{"formula": "Ca2SnS4", "sg": "P-4", "xc": "r2SCAN+rVV10", "mean atomic volume [Å³/atom]": 26.9}
{"formula": "Co-Zn compound CoZn", "sg": "P4/mmm", "xc": "r²SCAN", "mean atomic volume [Å³/atom]": 12.1}
{"formula": "bismuth iron oxide BiFeO₃", "sg": "P2₁", "xc": "HSE", "mean atomic volume [Å³/atom]": 13.7, "experiment": "BiFeO3 (R3c): volume = 12.46 Å³/atom (298 K, diffraction)"}
{"formula": "SrAcFeTaO₆", "sg": "P1̄", "xc": "r2SCAN+U", "mean atomic volume [Å³/atom]": 13.3}
{"formula": "α-NiS", "sg": "P63/mmc", "xc": "r²SCAN", "mean atomic volume [Å³/atom]": 14.0, "experiment": "volume = 13.60 Å³/atom (diffraction)"}
{"formula": "GdNbSiN₄", "sg": "P2₁/c", "xc": "r²SCAN", "mean atomic volume [Å³/atom]": 12.9}
{"formula": "Zr5GaBi", "sg": "P63/mmc", "xc": "r²SCAN", "mean atomic volume [Å³/atom]": 22.0}
{"formula": "TcClF₃", "sg": "P2₁/c", "xc": "r2SCAN+rVV10", "mean atomic volume [Å³/atom]": 16.9}